DFT results

trirutile-type Li₂MoF₆ by r2SCAN+U (remark: the magnetic order is undecided) → largest atomic magnetic moment 1.11 Bohr magnetons, magnetization 0.23 T, min(E_non-FM) − E_FM 0.0 meV per magnetic atom
Fe2Co5Si (P4/mmm) by DFT (r2SCAN) → largest atomic magnetic moment 3.04 Bohr magnetons, magnetization 1.89 T, absolute value of the spin polarization at E_F 58 %, min(E_non-FM) − E_FM 138 meV per magnetic atom
hexagonal GdInO₃ by DFT (r2SCAN) (remark: the magnetic order is undecided) → largest atomic magnetic moment 6.87 Bohr magnetons, magnetization 0.38 T, min(E_non-FM) − E_FM -3 meV per magnetic atom
FeAlGe (Fddd, orthorhombic) by DFT (r2SCAN) → largest atomic magnetic moment 1.82 Bohr magnetons, magnetization 0.48 T, absolute value of the spin polarization at E_F 5 %, min(E_non-FM) − E_FM 22 meV per magnetic atom
Li2SnV3O8 (Cc) by r2SCAN+U+rVV10 (remark: the magnetic order is undecided) → largest atomic magnetic moment 1.41 Bohr magnetons, magnetization 0.41 T, min(E_non-FM) − E_FM 0.0 meV per magnetic atom
Cr₅B₂P (I4/mcm, tetragonal) by DFT (r2SCAN) (remark: the magnetic order is undecided) → largest atomic magnetic moment 1.29 Bohr magnetons, magnetization 0.59 T, absolute value of the spin polarization at E_F 13 %
Cr3MoO6 (R3) by r2SCAN+U+rVV10 → largest atomic magnetic moment 2.45 Bohr magnetons, magnetization 0.00 T, min(E_non-FM) − E_FM -90 meV per magnetic atom
Ca₂AlVO₅ (Ima2, orthorhombic) by DFT (r2SCAN) → largest atomic magnetic moment 1.40 Bohr magnetons, magnetization 0.00 T, min(E_non-FM) − E_FM -24 meV per magnetic atom
Sr₂Fe₂Ge₂N (C2/m, monoclinic) by DFT (r2SCAN) → largest atomic magnetic moment 2.49 Bohr magnetons, magnetization 0.00 T, absolute value of the spin polarization at E_F 0.00 %, min(E_non-FM) − E_FM -313 meV per magnetic atom
double perovskite Ca₂FeWO₆ by r2SCAN+U → largest atomic magnetic moment 3.44 Bohr magnetons, magnetization 0.00 T, min(E_non-FM) − E_FM -7 meV per magnetic atom
cubic perovskite KVF₃ by r2SCAN+U → largest atomic magnetic moment 2.26 Bohr magnetons, magnetization 0.00 T, min(E_non-FM) − E_FM -37 meV per magnetic atom
Mn₂GaSn (I4mm, tetragonal) by DFT (r2SCAN) → largest atomic magnetic moment 3.69 Bohr magnetons, magnetization 0.01 T, absolute value of the spin polarization at E_F 7 %, min(E_non-FM) − E_FM -161 meV per magnetic atom
Mn₉Fe₄Ga₁₁ (Cmmm, orthorhombic) by DFT (r2SCAN) (remark: the magnetic order is undecided) → largest atomic magnetic moment 3.83 Bohr magnetons, magnetization 0.13 T, absolute value of the spin polarization at E_F 3 %, min(E_non-FM) − E_FM -14 meV per magnetic atom
AgMnF₆ (P1̄, triclinic) by r2SCAN+U → largest atomic magnetic moment 2.46 Bohr magnetons, magnetization 0.23 T, min(E_non-FM) − E_FM -18 meV per magnetic atom
ferberite (FeWO4) (P2/c) by r2SCAN+U → largest atomic magnetic moment 3.45 Bohr magnetons, magnetization 0.00 T, min(E_non-FM) − E_FM -5 meV per magnetic atom [experiment: ordered moment 4.75 μB (for Fe, at 30 K, by neutron diffraction, on a powder)]
Sc₃VO₆ (R3̄, rhombohedral) by r2SCAN+U+rVV10 (remark: the magnetic order is undecided) → largest atomic magnetic moment 1.54 Bohr magnetons, magnetization 0.20 T, min(E_non-FM) − E_FM 0.0 meV per magnetic atom
Mg3FeO4 (Pm-3m) by r2SCAN+U → largest atomic magnetic moment 3.41 Bohr magnetons, magnetization 0.00 T, min(E_non-FM) − E_FM -87 meV per magnetic atom
C15 LuCo₂ by DFT (r2SCAN) → largest atomic magnetic moment 1.50 Bohr magnetons, magnetization 0.58 T, absolute value of the spin polarization at E_F 69 %, min(E_non-FM) − E_FM 63 meV per magnetic atom
Li3FeIn2O6 (C2/m) by hybrid DFT (HSE06) → largest atomic magnetic moment 4.06 Bohr magnetons, magnetization 0.00 T, min(E_non-FM) − E_FM -2 meV per magnetic atom
beta-MnO₂ by DFT (r2SCAN) → largest atomic magnetic moment 2.39 Bohr magnetons, magnetization 0.00 T, min(E_non-FM) − E_FM -58.8 meV per magnetic atom [experiment: ordered moment 2.34 μB (for Mn)]
K₃FeO₃ (C2/m, monoclinic) by r2SCAN+U → largest atomic magnetic moment 3.65 Bohr magnetons, magnetization 0.00 T, min(E_non-FM) − E_FM -51 meV per magnetic atom
LiMn4N4 (I4/m) by DFT (r2SCAN) → largest atomic magnetic moment 2.71 Bohr magnetons, magnetization 0.00 T, absolute value of the spin polarization at E_F 0.00 %, min(E_non-FM) − E_FM -284 meV per magnetic atom
Ba₂Cu₂NbF₁₂ (P1̄, triclinic) by r2SCAN+U (remark: the magnetic order is undecided) → largest atomic magnetic moment 0.69 Bohr magnetons, magnetization 0.05 T
Ba₆Re₂ON₆ (R3̄, rhombohedral) by DFT (r2SCAN) → largest atomic magnetic moment 0.10 Bohr magnetons, magnetization 0.00 T, absolute value of the spin polarization at E_F 0.00 %